Calculated properties

formula  space group  case  measured  method  remark  VBM depth below vacuum [eV]
matlockite-type BaFI(100) surface  P4/nmm  t$_{film}$ = 11.5 Å  -  RPBE  -  5.04
Hf$_{2}$ZrS$_{4}$Se$_{2}$  C2/m  atomically thin sheet, 2-layer  -  DFT-LDA  -  6.15
ordered AlAs$_{0.5}$Sb$_{0.5}$(11$\bar{2}$0) surface  R3m  t$_{film}$ = 18.7 Å  -  DFT-LDA  -  5.05
Pb2SSe  R-3m  (11-20) surface, 8.6 Å film  -  DFT (PBE)  -  4.69
Ga$_{4}$AlP$_{4}$As(100) surface  Imm2  t$_{film}$ = 5.8 Å  -  MS2  -  5.50
MgZn$_{2}$O$_{3}$  -  (010)-oriented slab, approximately 15 Å thick, {110} in cubic notation, with cadmium replacing the outermost zinc  -  DFT (PBE)  -  5.32
TaNbWSe$_{4}$S$_{2}$  -  atomically thin sheet  -  HSE03  doubtful  5.85
MgCd$_{4}$STe$_{4}$(010) surface  Cm  t$_{film}$ = 4.6 Å  -  r2SCAN meta-GGA  -  5.87
bromellite (beryllium oxide)  -  (11$\bar{2}$0) facet, t$_{film}$ = 13.5 Å  -  DFT (PBEsol)  -  7.37
3R-tungsten disulfide  R3m  atomically thin sheet, 2-layer  WS2 (R3m): ionisation energy = 5.74 eV (film, 1 layer)  PBE0@PBE  doubtful  5.88
thortveitite (scandium disilicate)  -  (110) facet, t$_{film}$ = 15.4 Å  -  DFT (PBE)  -  7.15
Mg$_{2}$SnBr$_{6}$  -  neutral V$_\text{Mg}$ in a sheet, 27-atom host supercell  -  PBEsol+D3(BJ)  -  6.40